{"formula": "β-indium monoselenide", "case": "(0001) biaxial strain, ε = +1%", "xc": "r²SCAN+D3(BJ)", "atomic volume [Å³/atom]": 30.1}
{"formula": "Ti", "sg": "P6/mmm", "xc": "EAM (force field)", "G_VRH [GPa]": 32.28, "modulus of elasticity (Hill average) [GPa]": 87.98, "single-crystal elastic constant C11 [GPa]": 178.7, "single-crystal elastic constant C12 [GPa]": 100.5, "single-crystal elastic constant C13 [GPa]": 47.24, "single-crystal elastic constant C33 [GPa]": 214.7, "expt.": "shear modulus 60 GPa (polycrystal, resonant ultrasound), Young's modulus 152 GPa (polycrystal, resonant ultrasound), C11 178.9 GPa (300 K, measured polycrystal stiffness), C12 90.2 GPa (300 K, measured polycrystal stiffness), C13 60.8 GPa (300 K, measured polycrystal stiffness), C33 228.4 GPa (300 K, measured polycrystal stiffness)"}
{"formula": "ordered Mg₀.₅Zn₀.₅VO₃", "sg": "#38", "case": "parallel (FM) spin order", "xc": "DFT-PBEsol", "net magnetization [Bohr magnetons per atom]": 0.20}
{"formula": "AuCuPd₆", "sg": "#123", "xc": "DFT (LDA)", "remark": "doubtful", "average DOS within approximately ±0.2 eV of the Fermi level [states/eV per atom]": 1.056}
{"formula": "Al₂As₃Ga₃N₃Sb", "sg": "#157", "xc": "DFT (LDA)", "remark": "doubtful: it includes the strain energy of another functional's geometry", "heat of formation [eV atom⁻¹]": -0.09}
{"formula": "La2Sn2O7", "sg": "Fd-3m", "case": "-3% uniaxial strain along [001], other dimensions held", "xc": "DFT-PBEsol", "calculated VBM–CBM gap [eV]": 2.93, "expt.": "unstrained La2Sn2O7 (pyrochlore, Fd-3m): band gap 4.3 eV"}
{"formula": "2H-MoSSe", "xc": "r²SCAN+rVV10", "remark": "doubtful: it includes the strain energy of another functional's geometry", "heat of formation [eV atom⁻¹]": -0.90}
{"formula": "Ti2ZnRh5", "sg": "I4/mmm", "xc": "DFT-PBEsol", "heat of formation [eV atom⁻¹]": -0.65}
{"formula": "Cu2InMnSe4", "sg": "I-42m", "xc": "DFT-PBEsol", "net magnetization [Bohr magnetons per atom]": 0.50}
{"formula": "C₂N₂Te₃", "sg": "#62", "xc": "MS-PBEl", "CBM effective mass [m₀]": 0.64}
{"formula": "Co₂Ta₃V", "sg": "#42", "case": "+0.5% [001] uniaxial strain", "xc": "DFT-r2SCAN", "average DOS within approximately ±0.2 eV of the Fermi level [states/eV per atom]": 0.891, "strain-induced change in total energy [meV atom⁻¹]": 0.199, "longitudinal stress in uniaxial tension (+) or compression (−) [GPa]": 0.879}
{"formula": "ordered Hf₀.₂₅Ti₀.₇₅Se₂", "sg": "#12", "case": "under an applied pressure of 0.5 GPa", "xc": "GFN1-xTB (tight binding)", "remark": "doubtful: it relaxed to a cell whose proportions differ from the given one's by over 8%", "average DOS within approximately ±0.4 eV of the Fermi level [states/eV per atom]": 1.645}